Simulation summary

Calculations on BaRhGe3 [I4mm] with r²SCAN yield a theoretical density of 7.17 g/cm³, a decomposition energy (negative if stable) of 11 meV per atom, a cohesive energy (E_coh) of 4.41 eV/atom and a density of states at the Fermi energy of 0.35 per eV per atom.
With r²SCAN, we obtain for MgAu4Sn5 [R3m] a total magnetic moment per atom of 0.00 μ_B/atom.
With r²SCAN, we obtain for Zr4Co4Si7 [I4/mmm] a computed band gap E_g of 0.00 eV.
With r2SCAN+U, we obtain for CeMgF6 [R-3] a bulk modulus B_0 of 9 GPa.
With r2SCAN+rVV10, we obtain for SnPO3F [Cc] an average volume per atom of 14.3 Å³/atom. In experiments on SnPO3F (P21/c), the volume is 14.88 Å³/atom (diffraction).
With GGA-PBE, we obtain for La4Y3Pd3 [P63mc] a theoretical density of 6.42 g/cm³, a decomposition energy (negative if stable) of 28 meV per atom, a cohesive energy (E_coh) of 4.58 eV/atom and a density of states at the Fermi energy of 1.62 per eV per atom.
Calculations on Nb2Ni3Al [P6_3/mmc] with r²SCAN yield a computed band gap E_g of 0.00 eV.
With HSE, we obtain for Li2NiFeO4 [P2/m] an average volume per atom of 8.7 Å³/atom.